Simulation summary

Compound, Space group, Functional, Atomic volume [A^3/atom], experiment
InCuSb, F-43m, PET-OMat-S (machine-learned potential), 22.9, -
silver antimony sulfide (AgSbS2), Pnma, PBEsol, 22.7, AgSbS2 (C2/c): volume 23.17 Å³/atom (diffraction)
WMoO6, Pm, rev-vdW-DF2, 12.7, -
V3Pd6CuAg2, Cmmm, BEEF-vdW, 15.3, -